| Compound | Space group | System | Method | Remark | Result | experiment |
|---|---|---|---|---|---|---|
| Pb3MgS4 | No. 123 | (001) biaxial strain, ε_∥ = +3%, ε_⊥ = 0 | r2SCAN | - | directional harmonic mean hole mass ⟨1/m_h*⟩⁻¹ 0.174 m₀; total energy per atom referenced to zero strain 19.07 meV/atom; average of the two in-plane principal stresses (tension taken as positive) 3.806 GPa | - |
| Na2H2Te | C2/c | - | HSE06 | doubtful | directional harmonic mean hole mass ⟨1/m_h*⟩⁻¹ 1.263 m₀ | - |
| Ag2GeS3 | No. 36 | (100) biaxial strain, ε = +1.6% | r2SCAN | - | directional harmonic mean hole mass ⟨1/m_h*⟩⁻¹ 1.369 m₀; total energy per atom referenced to zero strain 2.562 meV/atom; average of the two in-plane principal stresses (tension taken as positive) 1.205 GPa | - |
| C13H10N4O5 | No. 5 | (010) biaxial strain, ε_∥ = +3%, ε_⊥ = 0 | HISS | doubtful | directional harmonic mean hole mass ⟨1/m_h*⟩⁻¹ 6.435 m₀ | - |
| Mg2Hg2ZnTe5 | I-4m2 | +2% biaxial strain in the (001) plane, other dimensions held | r2SCAN | - | directional harmonic mean hole mass ⟨1/m_h*⟩⁻¹ 0.236 m₀; total energy per atom referenced to zero strain 6.955 meV/atom; average of the two in-plane principal stresses (tension taken as positive) 1.617 GPa | - |
| HfO2 | No. 31 | - | TASK | doubtful | directional harmonic mean hole mass ⟨1/m_h*⟩⁻¹ 2.542 m₀ | - |
| Rb2Pb2AsP | R3m | - | r²SCAN+rVV10 | - | directional harmonic mean hole mass ⟨1/m_h*⟩⁻¹ 0.445 m₀ | - |
| Cs3Tl2GaO6 | No. 12 | - | r2SCAN | doubtful | directional harmonic mean hole mass ⟨1/m_h*⟩⁻¹ 1.807 m₀ | - |
| Sr2TeI2 | R-3m | - | mBJ | - | directional harmonic mean hole mass ⟨1/m_h*⟩⁻¹ 0.923 m₀ | - |
| YLuTa2N4O2 | Fmm2 | - | mBEEF | - | directional harmonic mean hole mass ⟨1/m_h*⟩⁻¹ 0.348 m₀; median photon energy of the optical transitions 4.908 eV | - |
| NaLiCrO4 | I-4 | - | HSE06 | doubtful | directional harmonic mean hole mass ⟨1/m_h*⟩⁻¹ 8.043 m₀ | - |
| scheelite-type CaMoO4 | I41/a | +1.6% biaxial strain in the (100) plane, other dimensions held | r2SCAN | - | directional harmonic mean hole mass ⟨1/m_h*⟩⁻¹ 2.232 m₀; total energy per atom referenced to zero strain 3.206 meV/atom; average of the two in-plane principal stresses (tension taken as positive) 2.842 GPa | - |
| KAuS2O8 | No. 2 | - | PBEsol | doubtful | directional harmonic mean hole mass ⟨1/m_h*⟩⁻¹ 2.800 m₀ | - |
| Mg2Zn3S3Te2 | No. 160 | - | r2SCAN | - | directional harmonic mean hole mass ⟨1/m_h*⟩⁻¹ 0.333 m₀ | - |
| BaScAgSe3 | No. 11 | - | r2SCAN | - | directional harmonic mean hole mass ⟨1/m_h*⟩⁻¹ 0.526 m₀ | - |
| chalcopyrite CuGaTe2 | I-42d | - | TASK | - | directional harmonic mean hole mass ⟨1/m_h*⟩⁻¹ 0.229 m₀ | CuGaTe2 (I-42d): hole mass = 0.65 m_e (powder, doped, 300 K, density-of-states mass from measured Seebeck and Hall data) |
| CaAu2GeS2Se2 | C2 | -1.2% biaxial strain in the (100) plane | r²SCAN+D3(BJ) | - | directional harmonic mean hole mass ⟨1/m_h*⟩⁻¹ 0.588 m₀; total energy per atom referenced to zero strain 1.058 meV/atom; average of the two in-plane principal stresses (tension taken as positive) -0.540 GPa | - |
| SnO | No. 31 | (100) biaxial strain, ε = -0.5% | rev-vdW-DF2 | - | directional harmonic mean hole mass ⟨1/m_h*⟩⁻¹ 0.892 m₀; total energy per atom referenced to zero strain 0.263 meV/atom; average of the two in-plane principal stresses (tension taken as positive) -0.172 GPa | - |
| CaN6 | No. 70 | (100) biaxial strain, ε = -1.2% | LDA | doubtful | directional harmonic mean hole mass ⟨1/m_h*⟩⁻¹ 4.410 m₀ | - |
| Pb3SrTa2Se9 | No. 164 | - | r2SCAN | - | directional harmonic mean hole mass ⟨1/m_h*⟩⁻¹ 0.712 m₀ | - |
| Zr2SnS2Se4 | No. 156 | - | r²SCAN+D3(BJ) | - | directional harmonic mean hole mass ⟨1/m_h*⟩⁻¹ 0.302 m₀ | - |
| C10H6Tl2F4N4 | C2/m | - | HSE06+D3(BJ) | doubtful | directional harmonic mean hole mass ⟨1/m_h*⟩⁻¹ 2.604 m₀ | - |
| PbH3Br | No. 36 | P = 5 GPa | r²SCAN+D3(BJ) | doubtful | directional harmonic mean hole mass ⟨1/m_h*⟩⁻¹ 0.730 m₀ | - |
| HfSi3C4 | No. 38 | - | LDA | - | directional harmonic mean hole mass ⟨1/m_h*⟩⁻¹ 1.671 m₀ | - |
| BaSrPb2S4 | No. 10 | - | LDA | doubtful | directional harmonic mean hole mass ⟨1/m_h*⟩⁻¹ 0.314 m₀ | - |
| In3Al2PSb4 | No. 5 | - | WC | - | directional harmonic mean hole mass ⟨1/m_h*⟩⁻¹ 0.081 m₀ | - |
| CS2 | No. 136 | P = 2 GPa | LDA | doubtful | directional harmonic mean hole mass ⟨1/m_h*⟩⁻¹ 0.652 m₀ | - |
| UO2F2 | No. 166 | - | LDA | - | directional harmonic mean hole mass ⟨1/m_h*⟩⁻¹ 4.172 m₀ | - |
| Hf2RuNiBi2 | I-42d | - | PBEsol | - | directional harmonic mean hole mass ⟨1/m_h*⟩⁻¹ 0.362 m₀; G_Hill 60.51 GPa; VRH-averaged elastic modulus E 157.6 GPa; C11 224.0 GPa; C12 87.70 GPa | - |
| Ba2GaO3Br | No. 129 | - | r2SCAN | - | directional harmonic mean hole mass ⟨1/m_h*⟩⁻¹ 1.763 m₀ | - |
| LaGaH4F2 | No. 139 | constrained to the LuGaH4F2 lattice | PBEsol | - | directional harmonic mean hole mass ⟨1/m_h*⟩⁻¹ 0.463 m₀ | - |
| α-rhombohedral B | - | (11-20) biaxial strain, ε_∥ = +2.4%, ε_⊥ = 0 | r2SCAN | - | directional harmonic mean hole mass ⟨1/m_h*⟩⁻¹ 0.291 m₀; total energy per atom referenced to zero strain 14.22 meV/atom; average of the two in-plane principal stresses (tension taken as positive) 12.71 GPa | unstrained B (β-rhombohedral, R-3m): hole mass = 1.8 m_e |